crystal; symmetry; case; observed; theory; remark; result
Al2Rh3Fe; P4/mmm; -1.5% [100] uniaxial strain; -; optPBE-vdW; -; theoretical E_gap 0.00 eV
ScAlN2; I41/amd; at 12 GPa; -; RS-DDH; -; theoretical Eg (direct) 1.991 eV
zinc-blende BP; F-43m; shear strain of +1.5% between the [110] and [001] directions; -; SevenNet-0 (machine-learned potential); -; "energy difference ΔE with respect to the unstrained lattice 0.728 meV atom⁻¹; shear stress component 1.337 GPa"
AlMn3V2; Cmmm; -; -; r²SCAN; doubtful; "electronic density of states near the Fermi level (within about 0.2 eV) 0.336 states/eV per atom; electron spin polarization in an energy window around EF 58.20 %; largest on-site spin moment 3.141 μB"
Sn2GeSi; P-4m2; -0.5% biaxial strain in the (001) plane; -; revTPSS; -; cell volume per atom 27.9 Å³ per atom
Hg2Be4S3Se3; P3m1; -; -; PBEsol; -; cell volume per atom 18.9 Å³ per atom
TlAl2Ir3Mn3Ta3; Imm2; -1.5% biaxial strain parallel to (001); -; HISS; -; "theoretical Eg (direct) 1.681 eV; energy difference ΔE with respect to the unstrained lattice 9.215 meV atom⁻¹; average in-plane stress (σxx + σyy)/2 (tensile > 0) -6.809 GPa"
ZrHf2Se4S2; Cm; -; -; HSE06; doubtful: it includes the strain energy of another functional's geometry; enthalpy of mixing ΔH_mix from the Cm end members Hf2ZrS6 and Hf2ZrSe6 4.021 meV atom⁻¹
Ra4AsP3H4; R3m; -; -; r2SCAN+D3(BJ); -; harmonic mean of the directional hole effective masses 0.356 m₀
PdNiTi4; Cmmm; -; -; PBEsol; -; ΔHf -0.37 eV per atom
In3Au2Sb; R3m; -; -; HISS; -; electronic density of states near the Fermi level (within about 0.2 eV) 0.292 states/eV per atom
kotulskite (PdTe); P63/mmc; -2.25% [0001] uniaxial strain; unstrained PdTe (P63/mmc): band gap = 0 eV (a metal, no gap); LDA; -; theoretical E_gap 0.00 eV
Nb3B4; Immm; -; -; r2SCAN+rVV10+SOC; -; electronic density of states near the Fermi level (within about 0.2 eV) 0.282 states/eV per atom
Cu4SnGeS6; Cm; +2% biaxial strain in the (100) plane; -; PBEsol; -; cell volume per atom 19.2 Å³ per atom
WSnBaO6; P312; cell parameters taken from SrSnWO6; -; r2SCAN+D3(BJ)-ATM; without LO-TO splitting; highest optical phonon frequency at Γ 813 cm⁻¹
RhRuBa2Si2; P-4m2; -; -; AM05+SOC; doubtful: it includes the strain energy of another functional's geometry; ΔHf -0.67 eV per atom
CuZnCa; P4/nmm; -; -; PBEsol; -; c-axis resistivity–mean free path product 22.23 10⁻¹⁶ Ω m²
InAlLa2Ca4O2; I4/mmm; -; -; PBEsol; -; ΔHf -1.41 eV per atom
SnCuLiMgS4; I-4; -; -; HSE06; -; theoretical E_gap 2.29 eV
KSbF6; R-3; -; KSbF6 (cubic, Ia-3): density = 3.457 g/cm³; r²SCAN; -; "theoretical density 3.831 g/cm^3; nearest-neighbor distance averaged over all atoms 2.015 angstrom; mean distance between the antimony site and the 6 closest atoms 1.895 angstrom"
AlAg2Gd3; P4/mmm; -; -; r²SCAN; -; magnetization M 3.76 μB/atom
AlZn2; Cmmm; -; -; PBEsol; -; lowest ω_opt(Γ) (< 0 if imaginary) 92.78 cm⁻¹
YLaRbKTe3S; Pm; -; -; HISS; -; incompressibility 30 GPa
WAu5; P2/m; -; -; r2SCAN+D3(BJ); doubtful: the cells may be in different spin or electronic states, so their differences needn't come from the stated change; cell volume per atom 16.9 Å³ per atom
Ni2TiLa; Amm2; -; -; HSE06; -; theoretical E_gap 0.00 eV
NiPtGe2; Pmc21; -; -; HSE06; -; theoretical E_gap 0.00 eV
PbCdNa2O4; I-42m; -; -; SevenNet-0 (machine-learned potential); -; ΔHf -1.20 eV per atom
Zn2BeTe3; P3m1; -; -; PBEsol; -; ΔHf -0.36 eV per atom
Au2KRbSeS; Amm2; -0.5% biaxial strain parallel to (001); -; TPSSh; -; theoretical E_gap 2.63 eV
Bi3AuNi; P21/m; -; -; r²SCAN; -; "a-axis lattice constant 7.759 angstrom; b-axis lattice constant 4.070 angstrom; c 8.000 angstrom; theoretical density 11.72 g/cm^3; nearest-neighbor distance averaged over all atoms 2.740 angstrom; lattice parameter β (conventional cell) 98.20 degrees"
Sc3K3Te5Se; Cm; -; -; r2SCAN+D3(BJ)-ATM; doubtful: it includes the strain energy of another functional's geometry; enthalpy of mixing ΔH_mix from the R-3m end members KScSe2 and KScTe2 9.396 meV atom⁻¹
gamma-MoC; -; +2% biaxial strain parallel to (10-10); -; v2-sregTM; -; "electronic density of states near the Fermi level (within about 0.2 eV) 0.214 states/eV per atom; average electron speed at the Fermi level 5.350 10⁵ m/s"